Measurements on unstrained Pd (Fm-3m) find a volume of 14.71 Å³/atom (diffraction). AM05 gives palladium (+3.6% axial strain in the [110] direction) a volume of 14.6 Å³/atom.
r2SCAN predicts that In$_5$P$_2$AsSb$_2$ [R3m] has a volume of 29.9 Å³/atom.
PBEsol gives Cr$_3$VS$_6$ [R-3] (remark: not the ground state) a volume of 16.2 Å³/atom.
In experiments on unstrained ScVO4 (I41/amd), the volume is 11.79 Å³/atom (296 K, diffraction). PET-MAD-S 1.6+D3(BJ) (machine-learned potential) gives scandium orthovanadate [P2/c] (-1.6% axial strain in the [010] direction) a volume of 10.0 Å³/atom.
AM05 gives NiFe$_2$Re [P4/mmm] (under 2.5 GPa pressure) (remark: doubtful: it relaxed to a cell whose proportions differ from the given one's by over 8%) a volume of 11.0 Å³/atom.
MACE-MPA-0 (machine-learned potential) predicts that Ga$_4$Mg [I4/m] has a volume of 18.8 Å³/atom.
PBEsol predicts that GaAg$_2$SrSi [I4mm] has a volume of 20.3 Å³/atom.
r2SCAN predicts that wurtzite-derived Mg$_2$SbN$_3$ (-2.4% axial strain in the [001] direction) has a volume of 13.3 Å³/atom.
r2SCAN predicts that Sc$_2$GeTe [R3m] has a volume of 23.6 Å³/atom.
PBEsol predicts that Co$_2$Mo [Cmcm] (under 20 GPa pressure) has a volume of 10.9 Å³/atom.
HSE06 predicts that IrAgNiCo [Pmm2] has a volume of 14.4 Å³/atom.
PBEsol gives Cd$_3$AgLa$_2$ [P-6m2] (under 1.5 GPa pressure) a volume of 24.0 Å³/atom.
AM05 predicts that Ga$_3$AuPt$_2$Mg$_3$ [P-62m] has a volume of 17.1 Å³/atom.
r2SCAN gives AuLaO$_2$ [R-3m] (+1% biaxial strain parallel to (0001)) a volume of 19.6 Å³/atom.
PBEsol gives NiPt$_2$Ti [I4/mmm] a volume of 13.8 Å³/atom.
Measurements on unstrained CuAlO2 (R-3m) find a volume of 10.04 Å³/atom (diffraction). MS-PBEl gives delafossite copper(I) aluminate [R-3m] (+1% axial strain in the [0001] direction) a volume of 10.2 Å³/atom.
r2SCAN+SOC predicts that AlNi$_2$ [I4/mcm] (under 8 GPa pressure) has a volume of 11.4 Å³/atom.
PBEsol predicts that Zn$_3$BaSi [I4mm] (remark: doubtful: two programs disagree under PBEsol) has a volume of 20.3 Å³/atom.
GFN1-xTB (tight binding) gives SnGeSi [C2/m] a volume of 25.7 Å³/atom.
PET-OMAD-S (machine-learned potential) gives AlBP$_2$ [R3m] (under 4.5 GPa pressure) a volume of 15.1 Å³/atom.
r2SCAN predicts that YKSeTe [R3m] has a volume of 32.3 Å³/atom.
HSE06 predicts that In$_4$PAsSb$_2$ [Amm2] has a volume of 30.9 Å³/atom.
HSE06+D3(BJ) gives vanadium(IV) sulfide [R3m] a volume of 16.2 Å³/atom.
As measured, unstrained FeC2N2S2 (C2/m) has a volume of 16.92 Å³/atom (10 K, diffraction). r2SCAN+rVV10 predicts that FeC$_2$N$_2$S$_2$ [C2/m] (+1.5% axial strain in the [100] direction) (remark: not the ground state) has a volume of 16.6 Å³/atom.
r2SCAN gives Cd$_4$RbP$_2$As [P4/mmm] a volume of 26.2 Å³/atom.
PET-OMAD-S+D3(BJ) (machine-learned potential) gives Ca2STe [P4/mmm] a volume of 25.8 Å³/atom.
SevenNet-l3i5 (machine-learned potential) predicts that In$_3$AuNi$_4$ [P4/mmm] (remark: doubtful: it relaxed to a cell whose proportions differ from the given one's by over 8%) has a volume of 15.3 Å³/atom.
LDA predicts that NaGaSnO4 [I-4] has a volume of 15.0 Å³/atom.
When unstrained CdS (F-43m) is measured, the volume is 24.81 Å³/atom (diffraction). MACE-MPA-0 (machine-learned potential) gives rock-salt cadmium(II) sulfide (-0.5% biaxial strain parallel to (110)) a volume of 20.8 Å³/atom.
LAK predicts that AlCuAu$_2$ [P4/mmm] has a volume of 16.0 Å³/atom.
PBEsol gives Sn$_2$HfGeO$_8$ [Cmmm] a volume of 11.6 Å³/atom.
SevenNet-l3i5 (machine-learned potential) predicts that Mg$_3$BeS$_4$ [Cm] has a volume of 20.8 Å³/atom.